1. tetragonal La$_2$Ru$_4$ZnSn$_3$ intermetallic in #115: GGA-PBEsol volume 20.8 Å³ per atom
2. tetragonal CoNi$_2$Ga$_3$ intermetallic in #123, pressure: 4 GPa: AM05 volume 11.4 Å³ per atom
3. cubic iron germanide Fe$_3$Ge in #225, under uniaxial strain of +2.4% in the [111] direction: r²SCAN volume 12.0 Å³ per atom; vs expt.: unstrained Fe3Ge (P63/mmc): volume = 12.21 Å³/atom (diffraction)
4. BaHgGa2Al in I-4m2: GGA-PBEsol volume 22.8 Å³ per atom
5. monoclinic TaAu$_5$ intermetallic in #12, (001)-plane biaxial strain: +3%: EAM (force field) (remark: doubtful: it relaxed to a cell whose proportions differ from the given one's by over 8%) volume 17.9 Å³ per atom
6. AuCu3 in P63/mmc: HSEsol volume 12.9 Å³ per atom; vs expt.: AuCu3 (Pm-3m): volume = 13.08 Å³/atom (diffraction)
7. trigonal Cd$_5$MgS$_2$Te$_4$ in #156, pressure: 6 GPa: TM volume 27.8 Å³ per atom
8. tetragonal potassium zinc antimonide KZnSb in #129: GGA-PBEsol volume 28.1 Å³ per atom; vs expt.: KZnSb (P63/mmc): volume = 31.24 Å³/atom (diffraction)